Calculated properties

Within PET-OMat-S (machine-learned potential), rock-salt GaTe in Fm-3m is found to have a volume of 26.0 Å³/atom. Measurements on GaTe (C2/m) find a volume of 29.94 Å³/atom (diffraction).
Within SevenNet-l3i5 (machine-learned potential), Ba8Sb3As in Amm2 is found to have a volume of 43.3 Å³/atom.
Zn2CdHgS3Se in Pm (+2.4% biaxial strain in the (001) plane) was studied in PET-OMAD-S (machine-learned potential), where its volume equals 23.2 Å³/atom.
wurtz-stannite Ag2CdSiS4 (+2.4% (010) biaxial strain) was studied in r²SCAN, where its volume equals 22.7 Å³/atom.